According to HSE06 hybrid DFT, wurtzite-derived beta-copper gallium oxide has a calculated minimum direct energy gap of 1.306 eV. Experimentally, it has a band gap of 1.47 eV (powder, diffuse reflectance absorption edge).

According to HSE06@PBE, the (11-20) surface of MgZnSSe (P3m1) (6.0 Å film) has a calculated minimum direct energy gap of 3.680 eV.

At the HSE06@PBE level, a 2D sheet of O2PbSn (P4/nmm, No. 129) (5 layers) shows a calculated minimum direct energy gap of 2.249 eV.

At the rVV10 level, a (100)-oriented AlGa2Sb3 surface (Imm2, No. 44) (4.3 Å film) shows a calculated minimum direct energy gap of 1.289 eV.

According to DFT (PBEsol), a (110)-oriented surface of aluminum antimonide (AlSb) (17.4 Å film) has a calculated minimum direct energy gap of 1.153 eV. Experiment gives bulk AlSb (F-43m) a smallest direct gap of 2.3 eV (300 K).

According to HSE06@PBE, a (11-20)-oriented α-germanium telluride surface (12.5 Å film) has a calculated minimum direct energy gap of 1.036 eV.

According to DFT-LDA, β-gallium(III) selenide (Cc, No. 9) has a calculated minimum direct energy gap of 0.927 eV. When it is measured, the band gap is 1.98 eV (β, 300 K, electrical).

According to r2SCAN meta-GGA, a (11-20)-oriented BeSSe2Zn2 surface (P3m1, No. 156) (3.8 Å film) has a calculated minimum direct energy gap of 3.622 eV.

According to HSE06 hybrid DFT, a (11-20)-oriented surface of alumina (Al2O3) (R3m, No. 160) (4.5 Å film) has a calculated minimum direct energy gap of 4.797 eV. In the lab, bulk Al2O3 (hR10, R-3c) shows a band gap of 8.7 eV (ceramic, >99% purity).

According to HSE06@PBE, a (010)-oriented AlAsGa3P3 surface (Cm, No. 8) (3.9 Å film) has a calculated minimum direct energy gap of 2.770 eV.

According to HSE06 hybrid DFT, C2SiTi (P3m1, No. 156) has a calculated minimum direct energy gap of 1.672 eV.

At the r2SCAN meta-GGA level, GeSi3 (P2/m) shows a calculated minimum direct energy gap of 0.599 eV.

According to DFT-LDA, a sheet of InGaS2 (P3m1) (3 layers) has a calculated minimum direct energy gap of 1.141 eV.

According to HSE06@PBE, a (010)-oriented AlGaNP surface (Cm, No. 8) (3.5 Å film) has a calculated minimum direct energy gap of 3.725 eV.

According to HSE06 hybrid DFT, a (001)-oriented Mg6SiSn2 surface (Immm, No. 71) (21.0 Å film) has a calculated minimum direct energy gap of 0.472 eV.

According to DFT (PBEsol), a (010)-oriented surface of calcium magnesium silicide (CaMgSi) (Pnma, No. 62) (8.8 Å film) has a calculated minimum direct energy gap of 0.365 eV. Measurements on bulk CaMgSi (Pnma) find a band gap of 0.26 eV (photoemission).

At the DFT (PBEsol) level, rutile titanium dioxide (P42/mnm, No. 136) shows a calculated minimum direct energy gap of 1.831 eV. Experimentally, it has a smallest direct gap of 3.2 eV (rutile).

According to HSE06 hybrid DFT, 1T-hafnium disulfide has a calculated minimum direct energy gap of 2.697 eV.

At the HSE06@PBE level, SSeSn (P63mc, No. 186) shows a calculated minimum direct energy gap of 1.764 eV.

According to DFT-LDA, a (11-20)-oriented CdHg2S3 surface (P3m1, No. 156) (8.3 Å film) has a calculated minimum direct energy gap of 0.949 eV.

At the HSE06@PBE level, the (11-20) surface of wurtzite AlP (P63mc) (5.8 Å film) shows a calculated minimum direct energy gap of 2.285 eV. When bulk AlP (F-43m) is measured, the smallest direct gap is 3.6 eV (298 K, at zone centre).

According to PBE+D3(BJ), a (001)-oriented clinoenstatite-type magnesium metagermanate surface (10.3 Å film) has a calculated minimum direct energy gap of 2.045 eV. Measurements on bulk MgGeO3 (Pbca) find an optical gap of 5.68 eV (polycrystal, 295 K, diffuse reflectance).

According to DFT-LDA, GaIn2P3 (Imm2, No. 44) has a calculated minimum direct energy gap of 0.826 eV.

According to HSE06@PBE, a 2D sheet of F3GeTl (P21/m, No. 11) (2 layers) has a calculated minimum direct energy gap of 4.473 eV.

According to DFT (PBE), a slab model of the (100) surface of Al2Cl3Ga2P3 (about 10 Å thick (on the ordered crystal's own axes), with N for the outermost P) has a calculated minimum direct energy gap of 2.217 eV.

At the r2SCAN meta-GGA level, Ge2SSe (Pmc21) shows a calculated minimum direct energy gap of 1.501 eV. Experimentally, Ge2SSe (alloy, Pnma) has a smallest direct gap of 1.38 eV (polarised absorption and photoreflectance).

According to rVV10, a 2D sheet of Bi3SbTe6 (Cm, No. 8) (2 layers) has a calculated minimum direct energy gap of 0.501 eV.

At the DFT (PBE) level, YTaO4 (P21) shows a calculated minimum direct energy gap of 3.439 eV. Experimentally, YTaO4 (C2/c) has a band gap of 5.0 eV (transmittance).

At the DFT-LDA level, a (11-20)-oriented Pb2SeTe surface (R-3m, No. 166) (8.9 Å film) shows a calculated minimum direct energy gap of 0.932 eV. Experimentally, bulk PbSe0.5Te0.5 (alloy, Fm-3m) has a band gap of 0.3 eV (300 K, optical gap).

At the WC level, a (110)-oriented zinc-blende GeSi surface (5.9 Å film, hydrogen-capped) shows a calculated minimum direct energy gap of 1.543 eV.

According to HSE06 hybrid DFT, a (010)-oriented Cd5Se2Te3 surface (Cm, No. 8) (6.9 Å film) has a calculated minimum direct energy gap of 2.220 eV.

According to HSE06@PBE, Ge5P6Si (Cm, No. 8) has a calculated minimum direct energy gap of 0.903 eV.